Computed values

Crystal; Space group; System; Theory; Remark; Result; measured
MgPbSnTe3; P3m1; -; HSE06; -; "lattice constant a 4.438 Å; lattice constant c 10.90 Å; density 6.551 g/cm³; mean distance to the nearest neighbour 3.095 Å; shortest distance from Pb to its first shell of neighbours 3.214 Å; longest distance from Pb to its first shell of neighbours 3.269 Å"; -
RuCoNiCu2Al5; Amm2; -; PET-OMat-S (machine-learned potential); -; volume 13 Å³/atom; -
Sn3SbO4F3; R3; -; SevenNet-l3i5 (machine-learned potential); -; "elastic constant C44 12.37 GPa; Poisson's ratio (Hill average) 0.180; longitudinal speed of sound in a polycrystal 2.345 km/s; transverse speed of sound in a polycrystal 1.465 km/s; elastic Debye temperature 176.1 K"; -
Sr2FeMoO6; P4/mmm; P4/mmm order with 33% unlike pairs; r2SCAN; -; net magnetic moment 0.4 μB/atom; Sr2FeMoO6 (B-site ordered tetragonal double perovskite, I4/m): saturation moment per atom = 0.38 μB (ceramic, 5 K, SQUID magnetometry)
Ru3Pt; Imm2; +1.5% shear strain between [100] and [010]; HSE06; -; calculated band gap 0.0 eV; -
MnPt4CoNi3; Imm2; +3% biaxial strain in the (001) plane; HSE06; -; net magnetic moment 1.2 μB/atom; -
Mg2Pb2SSe3; P3m1; -; PBEsol; without LO-TO splitting; highest zone-center phonon frequency 320 cm-1; -
bcc Fe; Im-3m; +2% biaxial strain in the (110) plane; r2SCAN; -; "density of states within about 0.2 eV of the Fermi level 0.659 states/eV per atom; mean Fermi velocity 4.970 10⁵ m/s; spin polarisation near the Fermi level -66.53 %; largest spin moment on one atom 2.834 μB"; unstrained Fe (Im-3m): ordered moment = 2.2 μB (for Fe, neutron scattering)